First-principles data

With PBEsol, we obtain for monoclinic Zr<sub>3</sub>Nb<sub>2</sub>O<sub>10</sub> in C2/m, monoclinic (-1.6% uniaxial strain along [100]) (remark: doubtful: the average over energy may be far from the value at the Fermi level itself, and can even change the other way) a DOS within ~0.4 eV of E<sub>F</sub> of 0.484 states/eV per atom.
With GFN1-xTB (tight binding), we obtain for InB3P4 in Amm2 a DOS within ~0.4 eV of E<sub>F</sub> of 0.116 states/eV per atom.
With GFN1-xTB (tight binding), we obtain for monoclinic PbSi<sub>11</sub> in Cm, monoclinic a DOS within ~0.4 eV of E<sub>F</sub> of 0.162 states/eV per atom, a Voigt–Reuss–Hill shear modulus of 36.63 GPa, a Hill-averaged Young's modulus of 93.91 GPa, a ν<sub>H</sub> of 0.282, a polycrystalline longitudinal elastic wave velocity v<sub>l</sub> of 6.278 km s⁻¹ and a polycrystalline shear wave velocity of 3.459 km s⁻¹.
With AM05, we obtain for orthorhombic PtRh<sub>2</sub>Ni<sub>3</sub>Al<sub>6</sub> in Pmm2, orthorhombic a DOS within ~0.4 eV of E<sub>F</sub> of 0.458 states/eV per atom.
Calculations on trigonal ordered Hf<sub>1.5</sub>Zr<sub>0.5</sub>NbN<sub>3</sub> in P3m1, trigonal with PBEsol yield a DOS within ~0.4 eV of E<sub>F</sub> of 0.343 states/eV per atom.
With PBEsol, we obtain for cubic TiCrN<sub>2</sub> in Fd-3m, cubic a DOS within ~0.4 eV of E<sub>F</sub> of 0.523 states/eV per atom, a spin polarisation in the vicinity of the Fermi level of 19.13 %, a largest atomic spin magnetic moment of 1.965 μ_B and a total-energy difference E − E(ordered P4/mmm) of 9.466 meV/atom.
Calculations on tetragonal CuCdSnO<sub>3</sub> in P4mm, tetragonal with LDA yield a DOS within ~0.4 eV of E<sub>F</sub> of 0.238 states/eV per atom.
Measurements on unstrained MnZn3 (α) find an ordered moment of 2.5 μB (for Mn, neutron diffraction). With LDA, we obtain for MnZn3 in P4/mmm (+1.6% biaxial strain in the (001) plane) a DOS within ~0.4 eV of E<sub>F</sub> of 0.460 states/eV per atom and a largest atomic spin magnetic moment of 2.670 μ_B.
With optB88-vdW, we obtain for trigonal ordered PtS<sub>0.75</sub>Se<sub>1.25</sub> in P3m1, trigonal a DOS within ~0.4 eV of E<sub>F</sub> of 0.179 states/eV per atom, a Voigt–Reuss–Hill shear modulus of 30.38 GPa, a Hill-averaged Young's modulus of 74.99 GPa, a second-order elastic constant C<sub>11</sub> of 170.6 GPa, a second-order elastic constant C<sub>12</sub> of 52.85 GPa and a second-order elastic constant C<sub>13</sub> of 28.52 GPa.
As measured, MnB2 (P6/mmm) has an ordered moment of 2.6 μB (powder, for Mn, neutron diffraction). Calculations on hexagonal manganese diboride (MnB<sub>2</sub>) in P6/mmm, hexagonal with PBEsol yield a DOS within ~0.4 eV of E<sub>F</sub> of 0.272 states/eV per atom and a largest atomic spin magnetic moment of 2.172 μ_B.
Calculations on monoclinic Si<sub>8</sub>C<sub>7</sub>Ge in Pm, monoclinic (-1.2% uniaxial strain along [001]) with PBE yield a DOS within ~0.4 eV of E<sub>F</sub> of 0.075 states/eV per atom, a ΔE vs. the undeformed cell of 2.227 meV/atom and a uniaxial stress (tension positive) of -4.634 GPa.
With LDA, we obtain for orthorhombic TiHf<sub>2</sub>NbO<sub>8</sub> in Cmm2, orthorhombic a DOS within ~0.4 eV of E<sub>F</sub> of 0.450 states/eV per atom, a spin polarisation in the vicinity of the Fermi level of 29.35 % and a largest atomic spin magnetic moment of 0.366 μ_B.
With LAK, we obtain for tetragonal tin (Sn) in P4/nmm, tetragonal (-1% uniaxial strain along [001]) a DOS within ~0.4 eV of E<sub>F</sub> of 0.576 states/eV per atom, a highest Gamma-point phonon wavenumber of the calculated cell of 92.16 cm⁻¹ and a uniaxial stress (tension positive) of -1.107 GPa.
With LDA, we obtain for lacunar spinel Mo<sub>4</sub>AlS<sub>8</sub> in F-43m, cubic (+0.75% biaxial strain in the (001) plane) (remark: doubtful: the average over energy may be far from the value at the Fermi level itself, and can even change the other way) a DOS within ~0.4 eV of E<sub>F</sub> of 0.372 states/eV per atom.
With PBE, we obtain for cubic ZnMn<sub>2</sub>Te<sub>4</sub> in Fd-3m, cubic (-0.75% biaxial strain in the (111) plane) a DOS within ~0.4 eV of E<sub>F</sub> of 0.487 states/eV per atom, a spin polarisation in the vicinity of the Fermi level of 38.28 %, a largest atomic spin magnetic moment of 3.667 μ_B, a ΔE vs. the undeformed cell of 0.982 meV/atom and a ⟨σ<sub>∥</sub>⟩ (tension positive) of -0.626 GPa.
With r²SCAN, we obtain for hexagonal Na<sub>8</sub>InHg<sub>3</sub>Pb<sub>4</sub> in P-6m2, hexagonal a DOS within ~0.4 eV of E<sub>F</sub> of 0.262 states/eV per atom.
With PBEsol, we obtain for orthorhombic MnFe<sub>2</sub>Pd<sub>3</sub>Ni<sub>6</sub> in Pmm2, orthorhombic a DOS within ~0.4 eV of E<sub>F</sub> of 0.806 states/eV per atom, a spin polarisation in the vicinity of the Fermi level of -40.56 % and a largest atomic spin magnetic moment of 3.414 μ_B.
With PBE+D3(BJ), we obtain for hexagonal W<sub>2</sub>MoReS<sub>8</sub> in P-6m2, hexagonal (-1% biaxial strain in the (0001) plane) a DOS within ~0.4 eV of E<sub>F</sub> of 0.242 states/eV per atom, a ΔE vs. the undeformed cell of 2.245 meV/atom and a ⟨σ<sub>∥</sub>⟩ (tension positive) of -2.128 GPa.
With RPBE, we obtain for Nb4Co7Cu in P2/m (+1.5% uniaxial strain along [001]) a DOS within ~0.4 eV of E<sub>F</sub> of 1.521 states/eV per atom.
With PBEsol, we obtain for CSi5 in P-6m2 (+0.5% biaxial strain in the (0001) plane) a DOS within ~0.4 eV of E<sub>F</sub> of 0.150 states/eV per atom, a ΔE vs. the undeformed cell of 0.507 meV/atom and a ⟨σ<sub>∥</sub>⟩ (tension positive) of 1.018 GPa.
With optB86b-vdW, we obtain for Mn3NiN in P-4m2 a DOS within ~0.4 eV of E<sub>F</sub> of 0.963 states/eV per atom and a largest atomic spin magnetic moment of 2.444 μ_B.
Calculations on tetragonal VTaO<sub>4</sub> in I-4m2, tetragonal (spins ferromagnetic) with WC yield a DOS within ~0.4 eV of E<sub>F</sub> of 0.460 states/eV per atom, a spin polarisation in the vicinity of the Fermi level of 89.92 % and a largest atomic spin magnetic moment of 1.618 μ_B.
With AM05, we obtain for Mn5Sn3 in P63/mcm a DOS within ~0.4 eV of E<sub>F</sub> of 0.703 states/eV per atom, a spin polarisation in the vicinity of the Fermi level of -39.97 % and a largest atomic spin magnetic moment of 3.362 μ_B.
Calculations on cubic RbOs<sub>2</sub>O<sub>6</sub> in Fd-3m, cubic (-3% uniaxial strain along [001]) with PBEsol yield a DOS within ~0.4 eV of E<sub>F</sub> of 0.609 states/eV per atom, a ΔE vs. the undeformed cell of 7.529 meV/atom and a uniaxial stress (tension positive) of -5.294 GPa.